Computed values

MACE-MPA-0 (machine-learned potential) gives AlInMgO$_{4}$ in #160 (remark: without LO-TO splitting) a highest Γ-point phonon frequency of 670 cm^-1.
PBE+D3(BJ) predicts that GaInS$_{2}$ in #187 (remark: without LO-TO splitting) has a highest Γ-point phonon frequency of 333 cm^-1.
PW91 predicts that AlLu$_{2}$Mg in #225 (remark: without LO-TO splitting) has a highest Γ-point phonon frequency of 241 cm^-1.
PET-OMat-S (machine-learned potential) predicts that Ba2Zr2Ge3O12 in R-3 (remark: without LO-TO splitting) has a highest Γ-point phonon frequency of 672 cm^-1.
PBE gives YZn in #221 (in the unit cell of YCu) (remark: without LO-TO splitting) a highest Γ-point phonon frequency of 161 cm^-1.
PBE gives CsCl-type PdTi (remark: without LO-TO splitting) a highest Γ-point phonon frequency of 161 cm^-1.
PBEsol predicts that an ultrathin sheet of CdI$_{2}$ (remark: without LO-TO splitting) has a highest Γ-point phonon frequency of 147 cm^-1.
PET-OMAD-S (machine-learned potential) predicts that Cd$_{3}$P$_{2}$Pd$_{3}$ in #6 (remark: without LO-TO splitting) has a highest Γ-point phonon frequency of 364 cm^-1.
PBE+SOC predicts that diamond cubic Sn (remark: without LO-TO splitting) has a highest Γ-point phonon frequency of 181 cm^-1. As measured, Sn (diamond cubic (alpha-Sn), Fd-3m) has a highest zone-centre phonon of 198 cm⁻¹ (film, 300 K, Raman spectroscopy).
PBE predicts that Fe3Si in Fm-3m (remark: without LO-TO splitting) has a highest Γ-point phonon frequency of 333 cm^-1.
PBE predicts that Pb$_{3}$S$_{2}$Se$_{3}$TeZn$_{3}$ in #157 (remark: without LO-TO splitting) has a highest Γ-point phonon frequency of 281 cm^-1.
PET-OMat-S (machine-learned potential) gives CdLi$_{2}$Sn in #225 (remark: without LO-TO splitting) a highest Γ-point phonon frequency of 289 cm^-1.
MACE-MPA-0 (machine-learned potential) predicts that AgCuIn$_{2}$Ni$_{2}$ in #38 (remark: without LO-TO splitting) has a highest Γ-point phonon frequency of 225 cm^-1.
PBE gives Ca3BAsO3 in P63/mmc (remark: without LO-TO splitting) a highest Γ-point phonon frequency of 1255 cm^-1.
r²SCAN+rVV10 gives MoSe$_{2}$Te$_{2}$W in #156 ((0001)-plane biaxial strain: +2.25%) (remark: without LO-TO splitting) a highest Γ-point phonon frequency of 332 cm^-1.
Tersoff (force field) predicts that GeSi2 in I-4m2 (+2% uniaxial strain along [001]) (remark: without LO-TO splitting) has a highest Γ-point phonon frequency of 508 cm^-1.